First-principles data

Within DFT-r2SCAN, hexagonal PdZr3Hf3Sb2 (#189) is found to have a theoretical bandgap energy of 0.00 eV.
TaV5Rh2 (P-4m2) (-1% biaxial strain in the (001) plane) was studied in DFT-r2SCAN, where its theoretical bandgap energy equals 0.00 eV.
trigonal BTe (#164) (lattice fixed to that of BSe) was studied in r2SCAN+D3(BJ), where its theoretical bandgap energy equals 0.00 eV.
monoclinic Sn2CuAg2 (#12) (lattice fixed to that of Ag2CuAl2) was studied in AM05, where its theoretical bandgap energy equals 0.00 eV.
orthorhombic ordered In0.6Ga0.4As0.6Sb0.4 (#44) was studied in DFT-PBEsol, where its theoretical bandgap energy equals 0.00 eV.
Cu3AgAl4O8 (R-3m) was studied in DFT-HSE06, where its theoretical bandgap energy equals 3.27 eV.
Within DFT-HSE06, monoclinic Au2InSb (#11) is found to have a theoretical bandgap energy of 0.00 eV.
monoclinic ScBi4LaO9 (#8) was studied in DFT-PBEsol, where its theoretical bandgap energy equals 1.94 eV.
Within DD-RSH-CAM, tetragonal MgC2 (#136) (+0.8% (001) biaxial strain) is found to have a theoretical bandgap energy of 4.78 eV.
orthorhombic AlGa2N3 (#21) was studied in DFT-HSE06, where its theoretical bandgap energy equals 3.80 eV. In the lab, AlGa2N3 (alloy, P63mc) shows a band gap of 4.09 eV (film, photoluminescence peak).
Within DD-RSH-CAM, monoclinic K2RbFrCl4 (#10) (lattice fixed to that of CsRbK2Cl4) is found to have a theoretical bandgap energy of 8.30 eV.
Within rev-vdW-DF2, layered perovskite Ta2SrK2O7 (-2% [110] uniaxial strain) is found to have a theoretical bandgap energy of 2.13 eV. When unstrained Ta2SrK2O7 (I4/mmm) is measured, the band gap is 3.8 eV (powder, diffuse reflectance).
Within rVV10, C6H3I3 (C2/c) is found to have a theoretical bandgap energy of 1.83 eV.
InGaZnO4 (R3m) (+3% biaxial strain in the (11-20) plane, other dimensions held) was studied in GAM, where its theoretical bandgap energy equals 1.04 eV. In the lab, unstrained InGaZnO4 (phase not stated) shows a band gap of 3.4 eV.
Within DFT-HSE06, orthorhombic PbCa2 (#62) is found to have a theoretical bandgap energy of 0.37 eV. As measured, it has a band gap of 0.46 eV (temperature dependence of resistivity).
orthorhombic AgNiBa4O8 (#65) (+2% strain along [100], no Poisson relaxation) was studied in DFT-PBEsol, where its theoretical bandgap energy equals 0.00 eV.